crystal; space group; system; experiment; method; atomic volume [Å3/atom]
ScNbO3; Cmc21; -; -; r2SCAN; 11.8
In4Ga3P3Se6; F222; -; -; r2SCAN+rVV10; 25.5
BAs; P63/mmc; no spin; BAs (F-43m): volume = 13.63 Å³/atom (diffraction); r2SCAN+rVV10; 20.0
GeTaWS7; Pmc21; -; -; r2SCAN+rVV10; 19.5
LaBi2ScO6; P21; -; -; r2SCAN+rVV10; 14.7
SrIr2O5; P-1; -; -; r2SCAN+rVV10; 14.0
W2RhZn; Pmmn; -; -; r2SCAN; 14.7
MoNiIrSi2; P21/m; -; -; r2SCAN; 13.2
Ag2AlIO6; Fm-3m; -; -; r2SCAN+rVV10; 10.8
TiV2N3; Immm; -; -; r2SCAN; 9.2
α-MnMoO4-type chromium(III) vanadate; -; -; volume = 11.66 Å³/atom (293 K, diffraction); r2SCAN+U; 11.8
RbNdTc2O6; R3; -; -; r2SCAN; 12.5